## lawrencite (FeCl2) (space group R-3m)
rVV10 results
volume: 21.0 Å³ per atom
expt.: volume 21.91 Å³/atom (diffraction)

## rock-salt yttrium antimonide (space group Fm-3m, no. 225)
vdW-DF2 results
formation energy: -1.15 eV per atom
expt.: formation enthalpy -53 kcal/mol (NaCl type)

## pyrophanite (manganese titanate) (space group R-3, no. 148)
rVV10 results
lattice constant a: 5.155 Å
lattice constant c: 14.321 Å
expt.: a = 5.155, c = 14.18 Å (pyrophanite, ilmenite type, 298 K, X-ray diffraction)

## orthorhombic sodium tetrafluoroborate
r2SCAN results
cohesive energy: 4.94 eV per atom

## Se5 Sn1 Sr2 (space group P21212, no. 18)
PBE0 results
calculated band gap: 2.54 eV

## m-zirconia
r2SCAN results
elastic constant C33: 250 GPa
elastic constant C44: 86.1 GPa
elastic constant C66: 129 GPa

## rutile zinc fluoride (space group P42/mnm, no. 136)
PBE results
elastic constant C33: 180 GPa
elastic constant C44: 31.7 GPa
elastic constant C66: 72.3 GPa
expt.: C33 192.2 GPa, C44 39.5 GPa, C66 80.7 GPa

## rock-salt lithium chloride
PBE0 results
lattice constant a: 5.113 Å
expt.: a = 5.13 Å (rock-salt (B1), 298 K)

## Pb2MnO4 (space group P-421c)
LDA results
volume: 14.3 Å³ per atom
expt.: volume 14.98 Å³/atom (diffraction)

## InNbO4 (space group P2/c)
revPBE results
elastic constant C33: 255 GPa
elastic constant C44: 60.7 GPa
elastic constant C66: 35.4 GPa

## Eu1 Ir2 Si2 (space group I4/mmm, no. 139)
AM05 results
net magnetic moment: 1.34 μB per atom

## Pb3(B3O7)(NO3) (space group Pnma)
PBE results
lattice constant a: 10.696 Å
lattice constant b: 8.221 Å
lattice constant c: 11.294 Å
expt.: a = 10.348, b = 7.891, c = 11.212 Å (293 K, diffraction, on the paper's own axes)

## diaspore (aluminum oxyhydroxide)
r2SCAN results
bulk modulus: 155 GPa
expt.: bulk modulus 145.3 GPa (ultrasonics by Haussühl)

## RhSb3 (space group Im-3)
r2SCAN results
bulk modulus: 98 GPa
expt.: bulk modulus 95 GPa (skutterudite)

## tarapacaite (potassium chromate)
LAK results
volume: 16.3 Å³ per atom
expt.: volume 16.84 Å³/atom (diffraction)

## spinel ZnGa2O4 (space group Fd-3m)
HSE06+D3 results
formation energy: -1.95 eV per atom

## CdSb (space group Pbca)
HSE06 results
calculated band gap: 0.54 eV
expt.: band gap 0.48 eV (orthorhombic)

## Th3P4-type La3S4
r2SCAN results
isotropic shear modulus: 26.3 GPa
isotropic Young's modulus: 70.9 GPa
isotropic Poisson's ratio: 0.350
elastic constant C12: 63.3 GPa
elastic constant C13: 63.3 GPa
elastic constant C44: 28.3 GPa

## paraelectric antimony sulfoiodide (space group Pnma, no. 62)
PBE+D3 results
elastic constant C33: 33.1 GPa
elastic constant C44: 24.7 GPa
elastic constant C66: 10.6 GPa

## B4 Cr3 (space group Immm, no. 71)
PBEsol results
lattice constant a: 2.921 Å
lattice constant b: 2.883 Å
lattice constant c: 12.928 Å
expt.: a = 2.949, b = 2.992 Å (powder, X-ray diffraction, on the paper's own axes)

## Magnéli phase tetratitanium heptoxide
MACE-MPA-0 (a learned potential that was trained on PBE), at its own relaxed structure and not DFT's results
volume: 10.8 Å³ per atom
expt.: volume 10.60 Å³/atom (diffraction)

## lithium lutetium fluoride (space group I41/a, no. 88)
vdW-DF2 results
formation energy: -4.03 eV per atom

## samarium chromite (space group Pnma, no. 62)
HSE06+D3 results
remark: in its own antiferromagnetic order; 4f moments left out
net magnetic moment: 0.00 μB per atom

## C15 LaRh2
BEEF-vdW results
lattice constant a: 7.745 Å
expt.: a = 7.64 Å (experimental value quoted from earlier work)